Computed values

Li2PbMgP2O8 (space group P-3, no. 147), uniaxial ε_[11-20] = +1.6%, ε⊥ = 0 / PBE (remark: doubtful) / hole mass (harmonic mean over directions): 4.255 m_e
Ag3SBr (space group R3) / PET-MAD-S 1.6 (machine-learned potential) / bulk modulus: 38 GPa
Cd2AsCl (space group R3m), +0.8% biaxial strain in the (0001) plane / WC / volume: 28.0 Å³ per atom
MnS (space group Cmc21, no. 36), -1.5% [100] uniaxial strain / MACE-MPA-0 (machine-learned potential) / volume: 22.9 Å³ per atom [experiment: unstrained MnS (F-43m): volume 21.95 Å³/atom (diffraction)]
SnC (space group P63mc, no. 186), (0001)-plane biaxial strain: +3%, cell clamped out of plane / r2SCAN (remark: doubtful) / energy relative to the unstrained cell: 29.40 meV/atom
ordered Ga0.25Al0.75P0.5As0.5 (space group Pm, no. 6), (001)-plane biaxial strain: +2%, cell clamped out of plane / GLLB-SC / calculated band gap: 2.37 eV
Rb3MnZn2F9 (space group P63/mmc, no. 194) / PBE+U / lattice constant a: 6.074 Å / lattice constant c: 14.88 Å
cuprite (Cu2O), uniaxial ε_[111] = +3%, ε⊥ = 0 / PBEsol / mean distance to the nearest neighbour: 1.858 Å / shortest distance from O to its first shell of neighbours: 1.858 Å / longest distance from O to its first shell of neighbours: 1.862 Å
ordered MgCl1.5Br0.5 (space group P-6m2, no. 187) / PBE (remark: without LO-TO splitting) / highest zone-center phonon frequency: 330 cm⁻¹
Pt2VPdGe2Si2 (space group Pm, no. 6) / PBEsol / calculated band gap: 0.00 eV
SrFCl (space group P4/nmm), on the lattice of BaFCl / optB88-vdW (remark: doubtful) / hole mass (harmonic mean over directions): 2.504 m_e
perovskite KMgF3 / WC / bulk modulus: 71 GPa [experiment: bulk modulus 75.1 GPa (adiabatic)]
TaZr2P3 (space group I4/mmm) / revTPSS (remark: doubtful: it includes the strain energy of another functional's geometry) / formation energy: -1.08 eV per atom
NaPd3 (space group I4/mmm) / LDA / density of states within about 0.2 eV of the Fermi level: 1.155 states/eV per atom / mean Fermi velocity: 2.142 10⁵ m/s
Sr3Hf2SnO9 (space group P4/mmm) / SevenNet-l3i5 (machine-learned potential) / volume: 14.1 Å³ per atom
WZ InAs, +2% [1-100] uniaxial strain / PBE (remark: without LO-TO splitting) / highest zone-center phonon frequency: 198 cm⁻¹ [experiment: InAs (P63mc): highest zone-centre phonon 217.2 cm⁻¹ (nanostructure, 78 K, Raman scattering)]